First-principles data

formula  symmetry  case  method  result  observed
B2 MgTl  Pm-3m  -  WC  mean atomic volume 24.3 Å^3/atom  volume = 23.88 Å³/atom (diffraction)
AlAsGa3P3  No. 8  (001)-plane biaxial strain: -1.5%  PBE+D3(BJ)  calculated lowest direct bandgap 1.328 eV  -
SnSi3O8  Pmm2  -  SevenNet-l3i5+D3(BJ) (machine-learned potential)  incompressibility 262 GPa  -
HfSSe3Sn  No. 156  (0001)-plane biaxial strain: -2%  r²SCAN+D3(BJ)  electron band mass 0.37 m_0  -